Calculations on Ca4CI4 (space group I4/mmm) (at 1.5 GPa) with DFT (r2SCAN) yield a change in volume of -3.718 %.
With rev-vdW-DF2, we obtain for Zn3SSe2 (space group Immm) a theoretical band gap of 0.00 eV.
With DFT-PBE, we obtain for galena (PbS) (space group Fm-3m) a lattice constant a of 6.006 Å, a density of 7.335 g/cm³ and a mean distance to the nearest neighbour of 3.003 Å. In experiments on it, a = 5.936 Å (cubic, 299 K) and the density is 7.6 g/cm³ (cubic, 298 K).
With DFT-PBEsol, we obtain for VN (space group P63mc) (in the MoN lattice) a mean distance to the nearest neighbour of 2.132 Å and a mean distance from the V site to its 6 nearest neighbours of 2.161 Å.
With MACE-MPA-0 (machine-learned potential), we obtain for GeSn2N4 (space group Pm) a volume of 15.6 Å³ per atom.
Calculations on MoVS4 (space group P-6m2) with DFT (r2SCAN) yield a density of states within about 0.2 eV of the Fermi level of 0.129 states/eV per atom, a spin polarisation near the Fermi level of -53.60 % and a largest spin moment on one atom of 0.974 μB.
With DFT (LDA), we obtain for Ti2Zn3Sb4 (space group P-43m) (P = 1 GPa) a density of states within about 0.2 eV of the Fermi level of 0.561 states/eV per atom, a spin polarisation near the Fermi level of 47.66 % and a largest spin moment on one atom of 1.284 μB.
With PET-OMat-S (machine-learned potential), we obtain for LiPt3B (space group P6/mmm) an elastic constant C11 of 258.9 GPa, an elastic constant C12 of 123.0 GPa, an elastic constant C13 of 80.84 GPa, an elastic constant C33 of 394.2 GPa and an elastic constant C44 of -17.11 GPa.
With DFT-PBEsol, we obtain for cubic CsPbBr3 (-1.2% uniaxial strain parallel to [110]) a mean electron effective mass of 0.19 electron masses.
With PBE+D3(BJ), we obtain for AlBNP (space group P-6m2) (remark: doubtful) a lowest optical phonon at the zone centre (negative if imaginary) of 50.82 cm⁻¹.
Calculations on ZrO2 (space group P42/nmc) (+2% uniaxial strain parallel to [110]) with GW (G₀W₀@PBE) yield a theoretical band gap of 5.33 eV. Experimentally, unstrained ZrO2 (tetragonal, P42/nmc) has a band gap of 5.8 eV.
Calculations on an isolated sheet of VSnSe4 (+1.5% in-plane biaxial strain) with DFT-PBE yield a density of states within about 0.2 eV of the Fermi level of 0.502 states/eV per atom, a spin polarisation near the Fermi level of 61.44 %, a largest spin moment on one atom of 0.961 μB, an energy relative to the unstrained cell of 3.622 meV/atom and a mean in-plane stress, positive in tension of 1.041 N/m.
With DFT (r2SCAN), we obtain for Ir2P (space group Fm-3m) a density of states within about 0.2 eV of the Fermi level of 0.270 states/eV per atom, a mean Fermi velocity of 10.94 10⁵ m/s, a shear modulus (Hill average) of 103.9 GPa, a Young's modulus (Hill average) of 279.7 GPa, an elastic constant C11 of 637.3 GPa and an elastic constant C12 of 136.1 GPa.
With RPBE, we obtain for Zr5CN4 (space group R-3m) a volume of 12.5 Å³ per atom.
With PET-OMAD-S+D3(BJ) (machine-learned potential), we obtain for Mg3BiPAs2 (space group P-6m2) (P = 1 GPa) (remark: without LO-TO splitting) a highest zone-center phonon frequency of 436 cm⁻¹.
Calculations on NaAuC2N2 (space group R-3) (P = 5 GPa) with DFT (r2SCAN) (remark: doubtful) yield a hole mass (harmonic mean over directions) of 0.193 m_e.
Calculations on ScGa3O6 (space group Cm) with DFT (r2SCAN) yield a volume of 10.6 Å³ per atom.
Calculations on NiRu (space group P4/mmm) (in the NiFe lattice) with MACE-MPA-0 (machine-learned potential) yield an elastic constant C44 of 228.2 GPa, a Poisson's ratio (Hill average) of 0.341, a longitudinal speed of sound in a polycrystal of 7.912 km/s, a transverse speed of sound in a polycrystal of 3.886 km/s and an elastic Debye temperature of 577.5 K.
Calculations on WMoAl10 (space group P312) (-1% biaxial strain in the (10-10) plane) with EAM (force field) yield an energy relative to the unstrained cell of 1.053 meV/atom and a mean in-plane stress, positive in tension of -1.021 GPa.
With DFT-PBE, we obtain for famatinite-type Cu3AsSe4 ((100) plane strained biaxially by -0.75%) a theoretical band gap of 0.00 eV. When unstrained Cu3AsSe4 (I-42m) is measured, the band gap is 0.88 eV (298 K).
With DFT-PBEsol, we obtain for ordered AlSb0.8As0.2 (space group R3m) a formation energy of -0.15 eV per atom.
With optB88-vdW, we obtain for ReSTe (space group R3m) an elastic constant C13 of 26.67 GPa, an elastic constant C33 of 60.37 GPa and an elastic constant C44 of 16.33 GPa.
Calculations on HfSn3Se8 (space group Pm-3m) (P = 4 GPa) with RPBE yield a density of states within about 0.4 eV of the Fermi level of 0.677 states/eV per atom.
Calculations on face-centered cubic Co (ferromagnetically ordered) with DFT (r2SCAN) yield a net magnetic moment of 1.84 μB per atom. Measurements on Co (close-packed cubic, Fm-3m) find a saturation moment per atom of 1.7 μB.
Calculations on ordered HgSe0.5Te0.5 (space group R3m) with DFT (LDA) (remark: without LO-TO splitting) yield a highest zone-center phonon frequency of 169 cm⁻¹.
With DFT-PBE, we obtain for Li2SrNb2O7 (space group I4/mmm) (-1% biaxial strain in the (001) plane) a volume of 12.0 Å³ per atom. Experiment gives unstrained Li2SrNb2O7 (I4/mmm) a volume of 11.76 Å³/atom (diffraction).
With PW91, we obtain for TlAlH4 (space group I4/mcm) ((001) plane strained biaxially by +3%) an energy relative to the unstrained cell of 3.226 meV/atom and a mean in-plane stress, positive in tension of 1.637 GPa.
With PET-OMat-S (machine-learned potential), we obtain for SrY2Si2 (space group P4mm) a formation energy of -0.27 eV per atom.
With DFT-PBEsol, we obtain for ZnSiP2 (space group I-42d) (in the ZnSiAs2 lattice) a mean distance to the nearest neighbour of 2.374 Å and a mean distance from the P site to its 4 nearest neighbours of 2.405 Å.
Calculations on MgSn5O6 (space group Cm) with DFT-PBE yield a volume of 18.8 Å³ per atom.
With PET-OMat-S (machine-learned potential), we obtain for ZnO (space group F-43m) (under uniaxial strain of +3% in the [111] direction, other dimensions fixed) an energy relative to the unstrained cell of 7.375 meV/atom and a uniaxial stress, positive in tension of 6.300 GPa.
With hybrid DFT (HSE06), we obtain for a sheet of InGaSe2 (+0.75% biaxial strain in its plane) (remark: doubtful) an electron affinity of 4.33 eV.